Simulation summary

Crystal & Symmetry & Case & Functional & Remark & ρ(300 K) [μΩ cm] & measured \\
\hline
kotulskite (PdTe) & P63/mmc & - & PBEsol & - & 21.8 & resistivity 61.7 μΩ cm (NiAs-type hexagonal, single crystal, 300 K, four-probe resistivity) \\
InBNSb & R3m & - & PBEsol & doubtful & 40.5 & - \\
face-centered tetragonal In & - & (001) in-plane biaxial strain of +1.5% & PBEsol & - & 8.8 & unstrained In (I4/mmm): resistivity 8.33 μΩ cm (273 K) \\
alpha-Ca & - & +3% [001]/[110] shear strain & PBEsol & - & 9.8 & unstrained Ca (Fm-3m): resistivity 3.6 μΩ cm (298 K, conductivity) \\